## InSiS3 (P-31m, #162), +1% biaxial strain in the (0001) plane, other dimensions held
rVV10 results
strain energy: 1.939 meV/atom
average in-plane stress (σ_xx + σ_yy)/2 (tensile > 0): 1.418 GPa

## Mo2RhAl (Pmmm)
PET-OMAD-S (machine-learned potential) results
ΔH_f: -0.22 eV atom⁻¹

## InGeTe3 (R-3, #148)
rVV10 results
cell volume per atom: 32.9 Å³/atom

## Na2Fe2OTe2 (I4/mmm), on the lattice of Na2Fe2OSe2
LDA results
calculated band gap: 0.00 eV

## LaZn4Si3 (P4/mmm)
LDA (VWN) results
average DOS within approximately ±0.2 eV of the Fermi level: 0.240 states/eV per atom

## Ag2HgGeTe4 (I-4, #82), -1.5% biaxial strain in the (001) plane
r2SCAN results
unit-cell edge length a: 6.325 Å
c-axis length: 12.81 Å
crystallographic density D_x: 6.476 g/cm^3
mean distance to the closest neighbouring atom: 2.687 Å
shortest Ge–X distance (X in the first shell): 2.622 Å
maximum first-shell bond length around germanium: 2.622 Å

## Nb2Hf2GeSi (P4mm)
HSE06 results
average DOS within approximately ±0.2 eV of the Fermi level: 0.527 states/eV per atom

## Y2RuSi (Amm2, #38)
PBEsol results
Hill-averaged Poisson ratio: 0.339
v_L (polycrystal): 4.745 km/s
aggregate shear-wave velocity V_S: 2.344 km/s
elastic-constant Debye temperature T_D: 283.1 K

## W5Mo3 (Pm, #6)
r2SCAN results
cell volume per atom: 16.0 Å³/atom

## Ga2Al3N3P2 (R3m, #160), at 7.5 GPa
SevenNet-0 (machine-learned potential) results
remark: doubtful: it relaxed to a cell whose proportions differ from the given one's by over 8%; without LO-TO splitting
highest optical phonon frequency at Γ: 726 1/cm

## orthorhombic YInO3, +1.6% biaxial strain in the (010) plane
HSE06 results
calculated band gap: 4.18 eV
lab value: unstrained YInO3 (P63cm): band gap 3.8 eV (powder, diffuse reflectance edge)

## CaCd3ZnTe5 (R3m, #160)
r²SCAN0 results
calculated E_g^dir: 2.700 eV